Simulation summary

| Compound | Symmetry | System | Functional | Remark | Result | lab value |
|---|---|---|---|---|---|---|
| monoclinic HfTiS3Se | #8 | +1.8% shear strain between [001] and [010] | evGW@r²SCAN | - | theoretical smallest direct gap 1.399 eV | - |
| tetragonal ZrCrIr6 | #123 | - | r²SCAN | doubtful | orbital moment of the most magnetic element 0.017 μB | - |
| PtGe | P63/mmc | - | r²SCAN | - | DOS within ~0.2 eV of E_F 0.404 states/eV per atom; mean Fermi speed 9.019 10⁵ m/s | - |
| monoclinic K2Ge2Se5 | #14 | - | r²SCAN | - | formation enthalpy -0.81 eV/atom | - |
| monoclinic ZrTi2S3Se3 | #8 | on the lattice of Hf2ZrS3Se3 | HSE06+D3(BJ) | - | theoretical smallest direct gap 1.008 eV | - |
| tetragonal HfNi4S4 | #121 | - | WC | - | DOS within ~0.2 eV of E_F 0.850 states/eV per atom | - |
| WIr2Co | I4/mmm | - | HSE06 | - | theoretical band gap 0.00 eV | - |
| rhombohedral InBiS2 | #166 | +0.8% biaxial strain in the (0001) plane | r²SCAN | - | cell length a 3.783 Å; unit-cell edge length c 25.29 Å; theoretical density 6.166 g/cm^3; mean nearest-neighbour distance 2.656 Å; shortest Bi nearest-neighbour distance 2.771 Å; first-shell Bi bond distance (max.) 2.771 Å | - |
| rhombohedral Mo3MnSe8 | #166 | - | HSE06 | doubtful | theoretical band gap 0.00 eV | - |
| hexagonal TlGaSeTe | #187 | - | rev-vdW-DF2 | - | V/N 30.5 Å^3/atom | - |
| CsCl-type InP | - | - | GGA-PBEsol | - | formation enthalpy 0.31 eV/atom | InP (F-43m): formation enthalpy = -88.7 kJ/mol (298 K) |
| orthorhombic Fe2TlTe3 | #63 | spins parallel | AM05 | - | magnetic moment per atom 0.59 μB per atom | - |
| lithium niobate-type MgTiO3 | - | - | DD-RSH-CAM | - | theoretical smallest direct gap 6.866 eV | MgTiO3 (geikielite, R-3): band gap = 3.7 eV |
| WC-type ZrTe | - | - | PET-OMAD-S (machine-learned potential) | - | V/N 23.4 Å^3/atom | volume = 23.63 Å³/atom (diffraction) |
| orthorhombic Sc3Ga2Al3P8 | #35 | +1.6% biaxial strain in the (001) plane, other dimensions held | LDA | - | electron effective mass m* 0.31 m_e | - |
| rhombohedral BaTiP2 | #166 | on the lattice of BaHfP2 | GGA-PBEsol | - | theoretical band gap 0.00 eV | - |